DFT results

## Bi₂STeBr₂ [No. 156]
PET-MAD-S 1.6+D3(BJ) (machine-learned potential) results
remark: without LO-TO splitting
highest optical phonon frequency at Γ: 247 1/cm

## CaIrPtO6 [P312]
HSE06 results
cell volume per atom: 12.9 A^3/atom

## Ca2CuO3 [Immm], -2% biaxial strain in the (100) plane
r2SCAN results
cell volume per atom: 12.0 A^3/atom
experimental value: unstrained Ca2CuO3 (Immm): volume = 12.56 Å³/atom (diffraction)

## SnHfTa₂S₈ [No. 10]
BEEF-vdW results
electronic density of states near the Fermi level (within about 0.4 eV): 0.410 states/eV per atom

## GaSiCN [No. 156]
HSE06 results
remark: doubtful: it includes the strain energy of another functional's geometry
formation energy: -0.49 eV/atom

## Mg₂CdZnO₄ [No. 160]
r2SCAN results
reciprocal of the direction-averaged inverse hole effective mass: 1.170 m_0

## CdZn₄Se₄Te [No. 44]
PBE0 results
calculated direct band gap: 2.293 eV

## LiLaScCd [F-43m]
PBEsol results
bulk modulus: 46 GPa

## RuAsTe [P21/c]
HSE06 results
cell length a: 6.336 angstrom
b lattice parameter: 6.293 angstrom
lattice parameter c: 6.387 angstrom
ρ_calc: 8.633 g/cm^3
average nearest-neighbour interatomic distance: 2.493 angstrom
cell angle beta (conventional cell): 113.5 °
experimental value: density = 8.58 g/cm³ (arsenopyrite type, 298 K, X-ray density)

## Al7P2As3Sb2 [R3m]
r2SCAN results
frequency of the lowest Γ-point optical mode (negative values denote imaginary frequencies): 38.50 1/cm

## HfSn2S6 [R-3]
QSGW results
calculated direct band gap: 2.417 eV

## alpha-silver gallium oxide, -2% uniaxial strain along [0001]
LDA results
cell volume per atom: 11.6 A^3/atom
experimental value: unstrained AgGaO2 (Pna21): volume = 13.59 Å³/atom (293 K, diffraction)